Calculated properties

With SCAN, we obtain for CdHgTe2 (space group P3m1) (P3m1 order with 50% unlike pairs) (remark: doubtful: it includes the strain energy of another functional's geometry) a relative energy taking the P3m1 atomic ordering with 38% unlike-species pairs as zero of 0.688 meV per atom.
When unstrained V5B2Si (I4/mcm) is measured, the volume is 11.38 Å³/atom (diffraction). Calculations on V5B2Si T2 phase (ε_biax = +2% in the (001) plane) with AM05 yield a volume of 11.3 Å^3/atom.
With PBE, we obtain for tetragonal YTaO4 (space group P-4m2, no. 115) (remark: doubtful) a mean nearest-neighbor separation of 2.100 Å and a mean Y-site bond distance (CN = 4) of 2.179 Å.
Calculations on trigonal Mo2Ru2CN3 (space group P3m1, no. 156) with PBE yield a volume of 10.5 Å^3/atom.
Calculations on trigonal ZnGeN2 (space group P3m1, no. 156) (under uniaxial strain of +1.6% in the [11-20] direction) with LDA yield an E(ε) − E(0) of 1.878 meV per atom and a uniaxial normal stress (compression negative) of 3.317 GPa.
With PET-OMAD-S (machine-learned potential), we obtain for rhombohedral ordered PdSe0.75S1.25 (space group R3, no. 146) ((0001) plane strained biaxially by +1.6%, remaining dimensions unchanged) an E(ε) − E(0) of 5.668 meV per atom and an average in-plane stress (tensile positive) of 3.090 GPa.
With PBE, we obtain for Ni3Cu5In4 (space group P63/mmc) a computed lowest unoccupied minus highest occupied band energy on the Brillouin-zone sampling grid (can exceed the band gap, 0 if smaller than 0.1 eV) of 0.00 eV.
Calculations on tetragonal WCrCN (space group I-4m2, no. 119) (P = 6 GPa) with SevenNet-0 (machine-learned potential) yield a volume of 9.6 Å^3/atom.